First-principles data

PbSnO3 (lead metastannate) [R-3, rhombohedral] by PBEsol (remark: without LO-TO splitting) => top optical phonon 607 cm⁻¹
HfNb3Si2C6 [P3m1, trigonal], lattice parameters set to HfTi3Si2C6 values by MACE-MPA-0 (machine-learned potential) (remark: without LO-TO splitting) => top optical phonon 626 cm⁻¹
InGa3P3As [Amm2, orthorhombic], uniaxial [001] strain of -1% by GFN1-xTB (tight binding) (remark: without LO-TO splitting) => top optical phonon 339 cm⁻¹
beta-mercuric sulfide by r2SCAN (remark: without LO-TO splitting) => top optical phonon 157 cm⁻¹ [experiment: HgS (F-43m): highest zone-centre phonon = 177 cm⁻¹ (film, optical spectra)]